Calculations on the NbTaTi₂N₄(100) surface [I4/mmm] (t_film = 10.8 Å) with HSE06 yield a density of states within about 0.2 eV of the Fermi level of 0.327 states/eV per atom.

With PBEsol, we obtain for a Zn_Cu center in CuBa₂O₃ [Immm] (substitution level 1/5) a substitution energy of -0.7 eV.

With rev-vdW-DF2, we obtain for stannite InMn₂CuSe₄ a largest spin moment on one atom of 4.057 μB.

Calculations on a 2D slab of Sn₃Se₃S with HSE06 yield a calculated widest gap near the Fermi level of 0.690 eV and a calculated gap between filled and empty levels of 0.690 eV.

With HSE06, we obtain for a neutral Ni_W center in NiPtRhW [I4̄m2] (periodic cell with 32 atoms) a density of states within about 0.4 eV of the Fermi level of 0.493 states/eV per atom.

Calculations on the Eu(112̄0) surface [P6₃/mmc] (t_film = 11.4 Å) with HSE06 yield a density of states within about 0.2 eV of the Fermi level of 1.209 states/eV per atom, a spin polarisation near the Fermi level of 36.07 % and a largest spin moment on one atom of 7.559 μB.

Calculations on a H_O center (site 1 of 4) in VLaO₄ [P2₁/c] (substitution level 1/16) with HSE06 yield a lattice constant a of 6.755 Å, a lattice constant b of 7.230 Å, a lattice constant c of 8.452 Å, a mean distance from the doped site to its nearest neighbour of 1.687 Å and a change in volume per atom of -0.277 %.

Calculations on a neutral Mn-on-Zn antisite in ZnMnSiO5 [P-1] (32-atom cell, from the pure elements) with HSE06 (remark: not the ground state; doubtful: it includes the strain energy of another functional's geometry) yield a defect formation energy of -1.0 eV.

Calculations on NiCo₂Fe [R3m] with PBEsol yield a density of states within about 0.2 eV of the Fermi level of 0.988 states/eV per atom, a mean Fermi velocity of 2.897 10⁵ m/s, a spin polarisation near the Fermi level of -55.18 % and a largest spin moment on one atom of 2.390 μB.

Calculations on phi-In₂Ag with HSE06 yield a volume of 23 Å³/atom. Experiment gives it a volume of 22.17 Å³/atom (diffraction).

With PBEsol, we obtain for an Ag_Ni center (site 2 of 2) in Ni₄Co₃ [I4/mmm] (dopant: Ag, 25%) a density of states within about 0.4 eV of the Fermi level of 1.121 states/eV per atom, a spin polarisation near the Fermi level of -65.64 %, a net spin moment of the cell of 6.794 μB and a largest spin moment on one atom of 1.730 μB.

Calculations on a neutral V_Ca center (8-fold site) in Ag₂MgCa₃ [P4/mmm] (periodic cell with 24 atoms) with PBEsol yield a density of states within about 0.4 eV of the Fermi level of 0.713 states/eV per atom.

With PET-OMat-S (machine-learned potential), we obtain for the ordered Ba₀.₅Sr₀.₂₅Ca₀.₂₅(110) surface [P4mm] (t_film = 16.9 Å) a surface energy of 0.2 J/m2.

With PBEsol, we obtain for CsPo [P6₃/mmc] an elastic constant C44 of 6.03 GPa, a Poisson's ratio (Hill average) of 0.292, a longitudinal speed of sound in a polycrystal of 2.178 km/s, a transverse speed of sound in a polycrystal of 1.181 km/s and an elastic Debye temperature of 104.7 K.

With MS-B86bl, we obtain for RbCO [Fmmm] a volume of 20 Å³/atom.

Calculations on Si₇CGe₆ [R3] with HSE06 yield a calculated widest gap near the Fermi level of 1.187 eV and a calculated gap between filled and empty levels of 1.187 eV.

With LDA, we obtain for Ga₄Ir₂Sc [R3̄m] a density of states within about 0.4 eV of the Fermi level of 0.457 states/eV per atom.

With r2SCAN+SOC, we obtain for Mo15Si2Sb10 [C2/m] (far pair) a density of states within about 0.4 eV of the Fermi level of 0.517 states/eV per atom.

Calculations on a Rh_Nb center in tetragonal NbLaO₄ (substitution level 1/8) with N12 (remark: doubtful: it includes the strain energy of another functional's geometry) yield a substitution energy of 9.4 eV.

Calculations on the AlGa₃N₂P₂(112̄0) surface [R3m] (t_film = 8.8 Å) with PET-OMAD-S (machine-learned potential) yield a surface energy of 0.6 J/m2.

With BEEF-vdW, we obtain for a neutral H interstitial in CaAu2Ge2 [I4/mmm] (25-atom cell) a density of states within about 0.4 eV of the Fermi level of 0.312 states/eV per atom.

With HSE12s, we obtain for the CaLi₂I₄(110) surface [C2/m] (t_film = 4.3 Å) an ionization energy of 7.1 eV.

With r2SCAN, we obtain for a neutral Ca vacancy (7-fold site) in Ca5Al4 [C2/m] (36-atom cell) a mean outward shift of the defect site's first shell of neighbours of 0.068 Å and a largest shift of a host atom of 0.173 Å.

Calculations on the WNb₃(0001) surface [R3̄m] (t_film = 3.7 Å) with PBEsol yield a work function of 3.8 eV.